Simulation summary

| Compound | Symmetry | Case | Method | Remark | Result | expt. |
|---|---|---|---|---|---|---|
| TaMn | Cmmm | (100) surface plane, 6.4 Å thick film | PBE | - | work function φ 3.65 eV | - |
| ZrSiO₄ | I4₁/amd | - | PBE | - | cell volume per atom 11.2 Å³ per atom | volume 10.93 Å³/atom (diffraction) |
| Pb3SSeTe | Imm2 | (010) surface, 12.6 Å film | PBE | - | γ_surf 0.09 J/m^2 | - |
| Sn₃S₂Se₄ | Cm | two-dimensional (2D) nanosheet, layer number N = 1 | LDA | doubtful | ionisation energy 6.09 eV | - |
| wurtzite InAs | P6₃mc | - | PBEsol | - | lattice parameter a 4.298 Å; lattice constant c 7.063 Å; calculated density 5.578 g/cm³; ⟨d_NN⟩ 2.635 Å; shortest nearest-neighbor distance 2.635 Å | a = 4.274 Å (wurtzite); InAs (zincblende, F-43m): density 5.7 g/cm³ (298 K) |
| ordered Ge₀.₁₂₅Sn₀.₈₇₅ | P4̄3m | neutral vacant tin site (Va_Sn) (next to 1 Ge and 3 Sn), 32-atom supercell | PBE+D3(BJ) | - | N(E) within ~0.4 eV of E_F 0.330 states/eV per atom | - |
| NiTeSe | P3m1 | (11-20) surface, 9.3 Å film | r²SCAN | - | computed band gap E_g 0.00 eV | - |
| ordered In₀.₅Ga₀.₅As₀.₂₅P₀.₇₅ | Fmm2 | - | PBEsol | - | calculated density 4.788 g/cm³; ⟨d_NN⟩ 2.428 Å; lattice parameter a 8.039 Å; cell length b 8.067 Å; lattice constant c 11.49 Å; average distance between P and its 4 nearest neighbours 2.457 Å | - |